Computed values

PET-MAD-S 1.6 (machine-learned potential) run on B20 nickel monosilicide finished: lowest zone-centre optic mode frequency (negative when imaginary) = 114.2 1/cm
SevenNet-0 (machine-learned potential) run on CsRbH2Cl4 (No. 97) finished: E_f = -1.32 eV per atom
HSE06+BSE run on BaSi6N8O (No. 44), biaxial ε∥ = -2.4%, (001) plane finished: ground-state direct-exciton binding energy = 0.666 eV, lowest bright exciton energy = 5.371 eV, refractive index at 589 nm including excitonic effects = 2.097
PBEsol+D3(BJ)+SOC run on SnH3Cl (No. 36), at 4 gigapascals finished: volume = 13.4 Å^3/atom
BLYP run on antifluorite lithium oxide, ε_[001] = +1.5%, uniaxial finished: volume = 8.5 Å^3/atom [lab value: unstrained Li2O (Fm-3m): volume = 8.23 Å³/atom (diffraction)]
TASK run on PbHg2MgTe4 (I-4) finished: hole conductivity effective mass (directional harmonic mean) = 0.830 m0
DFT-PBEsol run on ordered Mg0.25Zn0.75O (No. 215), at 8 gigapascals finished: calculated Eg (direct) = 1.361 eV [lab value: Mg0.25Zn0.75O (alloy, wurtzite, P63mc): band gap = 3.8 eV (film, 300 K, optical absorption)]
rVV10 run on BiSb3Te4Br4 (Cm) finished: E_f = -0.50 eV per atom
DFT (LDA) run on β-indium monoselenide, ε_[1-100] = -1%, uniaxial finished: calculated Eg (direct) = 0.368 eV [lab value: unstrained InSe (P63/mmc): band gap = 1.34 eV (12 K, photoluminescence)]
DFT-PBEsol run on Al2S2Se (No. 71) finished: hole conductivity effective mass (directional harmonic mean) = 0.438 m0, GH = 47.64 GPa, E_Hill = 116.3 GPa, VRH Poisson's ratio = 0.220, vL (polycrystal) = 6.217 km s⁻¹
rMS-RPBEl run on HfSi5C6 (No. 146) finished: volume = 11.3 Å^3/atom
DFT (r2SCAN) run on CuAl2-type In2Cu (I4/mcm) finished: lattice parameter a = 6.610 Å, lattice parameter c = 5.369 Å, ρ = 8.302 g cm⁻³, nearest-neighbor distance averaged over all atoms = 2.771 Å, shortest Cu–neighbor distance in the first coordination shell = 2.684 Å, longest center-to-vertex distance in the Cu coordination polyhedron = 2.814 Å